Simulation summary

Calculations on FeMnNi3 [Cmcm] (at 5 GPa) with PBEsol (remark: doubtful: it relaxed to a cell whose proportions differ from the given one's by over 8%) yield a volume of 10.3 Å³/atom.
Calculations on TeSO4 [C2/c, #15] with HSE06+D3 yield a calculated smallest direct gap of 4.041 eV and a hole mass (harmonic mean over directions) of 2.295 m_e.
Calculations on Cs2BaClI3 [Immm, #71] with r2SCAN0 yield a calculated band gap of 5.74 eV.
Calculations on HfPdNiAl [F-43m, #216] with r2SCAN yield a density of 10.18 g/cm³, a mean distance to the nearest neighbour of 2.698 Å, a lattice constant a of 6.231 Å and a mean distance from the Ni site to its 8 nearest neighbours of 2.698 Å.
Calculations on PbS [I4/mmm] with rev-vdW-DF2 yield a volume of 26.5 Å³/atom. When PbS (Fm-3m) is measured, the volume is 25.98 Å³/atom (200 K, diffraction).
Calculations on TiNbN [P4/nmm, #129] with HSE06 yield a lowest optical phonon at the zone centre (negative if imaginary) of 129.9 cm⁻¹.
Calculations on RuN3O3Br [P6_3mc, #186] with LDA (remark: doubtful) yield a hole mass (harmonic mean over directions) of 2.377 m_e.
With GAM, we obtain for SrAu3Sn [P4/nmm] a density of states within about 0.2 eV of the Fermi level of 0.443 states/eV per atom.